First-principles data

Q: What does vdW-DF-C09 give for a (110) film of MnNi₂Si (around 8 Å in thickness)?
A: The net moment is 1.02 μB per atom.

Q: What does GGA-PBE give for the (101) surface of Co2B (I4/mcm) (8.1 Å film)?
A: The net moment is 0.74 μB per atom.

Task: estimate the AM05 result for a (100) slab of Fe₄Ni (C2/m, monoclinic) (5.7 Å slab).
Answer: net moment 2.33 μB per atom

Task: estimate the r²SCAN result for FeCoPtNi (R3m).
Answer: net moment 1.47 μB per atom
As measured, FeCoPtNi (alloy, Fm-3m) has a saturation moment per atom of 1.452 μB (50 K, isothermal magnetization).